Calculated properties

At the MACE-MPA-0 (machine-learned potential) level, BaGeP2 (I-42d) shows a shear modulus (Hill average) of 19.66 GPa, a Young's modulus (Hill average) of 52.29 GPa, an elastic constant C11 of 106.2 GPa, an elastic constant C12 of 60.89 GPa, an elastic constant C13 of 31.66 GPa and an elastic constant C33 of 50.66 GPa.
According to SevenNet-l3i5 (machine-learned potential), Pd2InSb (P2_1/c) has a shear modulus (Hill average) of 19.44 GPa, a Young's modulus (Hill average) of 54.63 GPa, a Poisson's ratio (Hill average) of 0.405, a longitudinal speed of sound in a polycrystal of 3.618 km/s, a transverse speed of sound in a polycrystal of 1.445 km/s and an elastic Debye temperature of 179.4 K.
According to PBEsol, AgHg2BSe4 (I-4) has a shear modulus (Hill average) of 18.43 GPa, a Young's modulus (Hill average) of 50.41 GPa, an elastic constant C11 of 80.39 GPa, an elastic constant C12 of 55.11 GPa, an elastic constant C13 of 55.48 GPa and an elastic constant C33 of 78.35 GPa.
According to PBEsol, Na6AsBi (P-6m2) has a shear modulus (Hill average) of 11.41 GPa, a Young's modulus (Hill average) of 28.85 GPa, an elastic constant C11 of 39.71 GPa, an elastic constant C12 of 17.65 GPa, an elastic constant C13 of 4.95 GPa and an elastic constant C33 of 49.22 GPa.
At the MACE-MPA-0 (machine-learned potential) level, YTaO4 (I4_1/amd) shows a shear modulus (Hill average) of 32.69 GPa, a Young's modulus (Hill average) of 90.49 GPa, an elastic constant C11 of 224.9 GPa, an elastic constant C12 of 76.35 GPa, an elastic constant C13 of 82.32 GPa and an elastic constant C33 of 241.7 GPa. Measurements on YTaO4 (P2/c) find a Young's modulus of 182 GPa (film, nanoindentation).
At the PET-OMat-S (machine-learned potential) level, Mg2HgZnSe2S2 (C2) shows a shear modulus (Hill average) of 19.19 GPa, a Young's modulus (Hill average) of 51.18 GPa, a highest zone-centre vibration of the computed cell of 328.2 cm⁻¹, an energy of mixing from Mg2HgZnSe4 and Mg2HgZnS4 in the I-42m structure of 3.918 meV/atom, a Poisson's ratio (Hill average) of 0.333 and a longitudinal speed of sound in a polycrystal of 4.149 km/s.
According to PBEsol, NaAlSe2 (C2/m) has a shear modulus (Hill average) of 5.97 GPa, a Young's modulus (Hill average) of 16.28 GPa, a Poisson's ratio (Hill average) of 0.363, a longitudinal speed of sound in a polycrystal of 3.128 km/s and a transverse speed of sound in a polycrystal of 1.451 km/s.
According to MACE-MPA-0 (machine-learned potential), MoFe3Ir12 (P4/mmm) (remark: not the ground state) has a shear modulus (Hill average) of 198.4 GPa, a Young's modulus (Hill average) of 492.5 GPa, an elastic constant C11 of 528.1 GPa, an elastic constant C12 of 212.1 GPa, an elastic constant C13 of 213.5 GPa and an elastic constant C33 of 517.3 GPa.
According to SevenNet-0 (machine-learned potential), Mg3RhPt2 (P-3m1) has a shear modulus (Hill average) of 20.44 GPa, a Young's modulus (Hill average) of 58.04 GPa, an elastic constant C11 of 172.4 GPa, an elastic constant C12 of 103.3 GPa, an elastic constant C13 of 85.42 GPa and an elastic constant C33 of 190.4 GPa.
At the SevenNet-l3i5 (machine-learned potential) level, InAl2As2Sb (I-4m2) shows a shear modulus (Hill average) of 22.12 GPa, a Young's modulus (Hill average) of 58.51 GPa, an elastic constant C11 of 87.86 GPa, an elastic constant C12 of 33.51 GPa, an elastic constant C13 of 43.85 GPa and an elastic constant C33 of 77.13 GPa.
At the MACE-MPA-0 (machine-learned potential) level, Ti8Pd2CoCu (C2/m) shows a shear modulus (Hill average) of 51.29 GPa, a Young's modulus (Hill average) of 138.1 GPa, a highest zone-centre vibration of the computed cell of 308.6 cm⁻¹, an energy of mixing from Ti4PdCu and Ti4PdCo in the Cmmm structure of 6.558 meV/atom, a Poisson's ratio (Hill average) of 0.346 and a longitudinal speed of sound in a polycrystal of 5.827 km/s.
According to PET-OMAD-S (machine-learned potential), Na3LiBe4Sb4 (I4mm) has a shear modulus (Hill average) of 17.33 GPa, a Young's modulus (Hill average) of 43.65 GPa, a highest zone-centre vibration of the computed cell of 467.7 cm⁻¹, an energy of mixing from NaBeSb and LiBeSb in the P4/nmm structure of 10.70 meV/atom, a Poisson's ratio (Hill average) of 0.260 and a longitudinal speed of sound in a polycrystal of 3.630 km/s.
According to MACE-MPA-0 (machine-learned potential), Zn10STe9 (Cm) has a shear modulus (Hill average) of 20.95 GPa, a Young's modulus (Hill average) of 54.63 GPa and a Poisson's ratio (Hill average) of 0.304.
At the MACE-MPA-0 (machine-learned potential) level, Mg8Ga (I4/mmm) shows a shear modulus (Hill average) of 15.10 GPa, a Young's modulus (Hill average) of 39.82 GPa, an elastic constant C11 of 59.74 GPa, an elastic constant C12 of 20.10 GPa, an elastic constant C13 of 30.31 GPa and an elastic constant C33 of 48.74 GPa.
According to SevenNet-l3i5+D3(BJ) (machine-learned potential), CdSbI (P2_1/m) (remark: doubtful: it relaxed to a cell whose proportions differ from the given one's by over 8%) has a shear modulus (Hill average) of 5.67 GPa, a Young's modulus (Hill average) of 15.21 GPa and a Poisson's ratio (Hill average) of 0.341.
At the PET-OMAD-S (machine-learned potential) level, Nb2W2Mo (Fmm2) shows a shear modulus (Hill average) of 74.23 GPa, a Young's modulus (Hill average) of 200.0 GPa, a Poisson's ratio (Hill average) of 0.347, a longitudinal speed of sound in a polycrystal of 4.898 km/s, a transverse speed of sound in a polycrystal of 2.369 km/s and an elastic Debye temperature of 312.6 K.
According to PET-OMat-S (machine-learned potential), CoCu (R-3m) has a shear modulus (Hill average) of 68.86 GPa, a Young's modulus (Hill average) of 181.4 GPa, an elastic constant C11 of 291.6 GPa, an elastic constant C12 of 120.3 GPa, an elastic constant C13 of 93.16 GPa and an elastic constant C33 of 295.3 GPa.
According to r²SCAN, SrBa2NSb (P4/mmm) has a shear modulus (Hill average) of 31.67 GPa, a Young's modulus (Hill average) of 76.40 GPa, an elastic constant C11 of 88.11 GPa, an elastic constant C12 of 16.61 GPa, an elastic constant C13 of 22.81 GPa and an elastic constant C33 of 89.66 GPa.
At the PET-OMat-S (machine-learned potential) level, Fe6ZrGe4 (R-3m) (remark: not the ground state) shows a shear modulus (Hill average) of 60.32 GPa, a Young's modulus (Hill average) of 157.3 GPa, an elastic constant C11 of 249.1 GPa, an elastic constant C12 of 82.87 GPa, an elastic constant C13 of 66.48 GPa and an elastic constant C33 of 275.7 GPa.
At the EAM (force field) level, Co2PtPd (P4/nmm) shows a shear modulus (Hill average) of 60.97 GPa, a Young's modulus (Hill average) of 166.2 GPa, an elastic constant C11 of 311.9 GPa, an elastic constant C12 of 140.7 GPa, an elastic constant C13 of 182.4 GPa and an elastic constant C33 of 211.5 GPa.
According to MACE-MPA-0 (machine-learned potential), Fe8Co4SiGe3 (P-43m) has a shear modulus (Hill average) of 84.06 GPa, a Young's modulus (Hill average) of 222.6 GPa, a highest zone-centre vibration of the computed cell of 323.0 cm⁻¹, an energy of mixing from Fe2CoGe and Fe2CoSi in the F-43m structure of 2.612 meV/atom, a Poisson's ratio (Hill average) of 0.324 and a longitudinal speed of sound in a polycrystal of 6.249 km/s.
At the PET-OMat-S (machine-learned potential) level, CoPtNiSi3 (R3m) shows a shear modulus (Hill average) of 17.22 GPa, a Young's modulus (Hill average) of 49.74 GPa, an elastic constant C11 of 185.6 GPa, an elastic constant C12 of 153.4 GPa, an elastic constant C13 of 137.5 GPa and an elastic constant C33 of 145.2 GPa.
At the MACE-MPA-0+D3(BJ) (machine-learned potential) level, InAlTeS2 (Cm) shows a shear modulus (Hill average) of 16.39 GPa, a Young's modulus (Hill average) of 42.90 GPa, a highest zone-centre vibration of the computed cell of 461.2 cm⁻¹, an energy of mixing from InAlS3 and InAlTe3 in the Cmc21 structure of 52.41 meV/atom and a Poisson's ratio (Hill average) of 0.309.
At the MACE-MPA-0 (machine-learned potential) level, Sr3Au2Sn3Pb (Cm) (remark: doubtful: this method may have relaxed the cell to another structure than the given one) shows a shear modulus (Hill average) of 13.73 GPa, a Young's modulus (Hill average) of 36.42 GPa, a highest zone-centre vibration of the computed cell of 134.9 cm⁻¹ and an energy of mixing from Sr3Au2Sn4 and Sr3Au2Pb4 in the C2/m structure of -0.417 meV/atom.